Simulation summary

Crystal & Space group & System & Theory & Remark & Result & experimental value \\
\hline
MnP-type nickel monosilicide & Pnma & +3% biaxial strain in the (001) plane & BEEF-vdW & - & volume 12.6 A^3/atom & unstrained NiSi (Pnma): volume = 12.15 Å³/atom (diffraction) \\
C4 Mo1 Si3 & P3m1 & - & DFT-HSE06 & doubtful: it includes the strain energy of another functional's geometry & E_f 0.02 eV atom⁻¹ & - \\
AgInSiSe4 & I-4 & - & r2SCAN+SOC & doubtful & hole effective mass m_h* harmonically averaged over directions 1.064 m_e & - \\
KNa2BP2 & I4/mmm & - & r2SCANh & - & theoretical minimum direct energy gap 2.643 eV & - \\
Co2 Mn1 Sn3 & Cmmm & +2% biaxial strain in the (100) plane, other dimensions held & DFT-PBEsol & - & net magnetization 0.53 μ_B/atom & - \\
La1 N1 Sb1 Zn1 & R3m & - & SOGGA & - & E_f -0.71 eV atom⁻¹ & - \\
Cd5SSe3Te & Imm2 & - & SG4 & - & conduction-band effective mass 0.06 m_e & - \\
Co1 Ga3 Ni2 & P4/mmm & - & DFT-PBEsol & - & average DOS within approximately ±0.2 eV of the Fermi level 0.552 states/eV per atom; VRH shear modulus G 51.71 GPa; Young's modulus (Voigt–Reuss–Hill average) 141.8 GPa; C11 220.1 GPa; C12 161.8 GPa; C13 174.6 GPa & - \\
Cd1 Hg1 Mg1 S4 Zn1 & Pm & - & DFT-PBEsol & - & hole effective mass m_h* harmonically averaged over directions 0.334 m_e; VRH shear modulus G 19.99 GPa; Young's modulus (Voigt–Reuss–Hill average) 54.28 GPa; Poisson's ratio (Voigt–Reuss–Hill average) 0.358; longitudinal acoustic velocity (polycrystalline average) 4.323 km s⁻¹ & - \\
As2 Ba1 Ge1 O8 & C2/m & +1% biaxial strain in the (001) plane & SevenNet-l3i5+D3(BJ) (machine-learned potential) & - & ΔE vs. the undeformed cell 1.434 meV per atom; half-trace of the in-plane stress tensor (compression negative) 1.586 GPa & - \\
Pd2 Pt1 Se3 Te3 & R3 & - & TM & - & E_f -0.33 eV atom⁻¹ & - \\
KRbI2BrCl & P1 & - & DFT-r2SCAN & - & highest phonon frequency at q = 0 for the cell used in the calculation 185.1 cm-1; Rb2I2BrCl–K2I2BrCl mixing energy (Cm endmembers as reference) 3.313 meV per atom & - \\
Y6PdPtAg4 & I4/mmm & - & DFT-HSE06 & - & average DOS within approximately ±0.4 eV of the Fermi level 0.572 states/eV per atom; highest phonon frequency at q = 0 for the cell used in the calculation 168.4 cm-1 & - \\
Cl2 Cs2 F4 S1 & I4/m & - & DFT-PBEsol & doubtful & conduction-band effective mass 2.18 m_e & - \\
Pd3 Sn1 & Pmmn & - & DFT-PBEsol & - & lowest zone-centre optic mode frequency (negative when imaginary) 71.00 cm-1 & - \\
In3AlN2SbP & Cm & - & DFT (LDA) & - & E_f -0.11 eV atom⁻¹ & - \\